Within PET-OMat-S (machine-learned potential), ordered HgS₀.₆Se₀.₄ in No. 119 (with the lattice vectors of Cd₅S₃Se₂) is found to have a C44 of 23.59 GPa, a Poisson's ratio νH in the Hill approximation of 0.368, a vL (polycrystal) of 3.120 km s⁻¹, a polycrystalline shear wave velocity of 1.424 km s⁻¹ and an elastic-constant Debye temperature TD of 158.1 K.

Within MACE-MPA-0 (machine-learned potential), InAuSb₂ in No. 115 is found to have a C44 of 11.72 GPa, a Poisson's ratio νH in the Hill approximation of 0.418, a vL (polycrystal) of 2.745 km s⁻¹, a polycrystalline shear wave velocity of 1.028 km s⁻¹ and an elastic-constant Debye temperature TD of 108.4 K.

ferroelectric LiNbO3 in R3c was studied in PET-OMat-S (machine-learned potential), where its C44 equals 46.07 GPa, its Poisson's ratio νH in the Hill approximation equals 0.278, its vL (polycrystal) equals 6.342 km s⁻¹, its polycrystalline shear wave velocity equals 3.515 km s⁻¹ and its elastic-constant Debye temperature TD equals 523.2 K. In experiments on LiNbO3 (R3c), the C44 is 59.5 GPa (trigonal ferroelectric, point group 3m, single crystal, 298 K, impedance spectroscopy resonance), the Poisson's ratio is 0.25, the longitudinal speed of sound is 7.36 km/s (thickness mode of piezoelectric plate), the transverse speed of sound is 3600 m/s (single crystal, quasi-shear wave, about 5 deg from Z axis in Y-Z plane) and the Debye temperature is 571 K (from elastic constants, niobium-rich crystal).

Within PBE, fluorite zirconium dioxide is found to have a C44 of 74.12 GPa, a Poisson's ratio νH in the Hill approximation of 0.290, a vL (polycrystal) of 8.023 km s⁻¹, a polycrystalline shear wave velocity of 4.361 km s⁻¹ and an elastic-constant Debye temperature TD of 648.3 K. Experimentally, ZrO2 (Fm-3m) has a C44 of 60 GPa (cubic, single crystal, Y2O3-stabilised, 4-20 wt% Y2O3) and a Poisson's ratio of 0.31 (cubic, 298 K). Experimentally, ZrO2 (phase not stated) has a longitudinal speed of sound of 7.02 km/s (ceramic, sample density 5.70 g/cm3) and a transverse speed of sound of 3660 m/s (ceramic, sample density 5.70 g/cm3).